First-principles data

Crystal; Space group; Functional; Volume [Å³/atom]; expt.
A15 Ti3Pt; -; PET-OMAD-S (machine-learned potential); 15.4; volume = 15.91 Å³/atom (diffraction)
Mg2PI; R-3m; BLYP+D3(BJ); 22.9; -
Ba3SrTe4; Pm-3m; PET-OMAD-S (machine-learned potential); 40.5; -
AlBP2; P-4m2; PBEsol; 15.7; -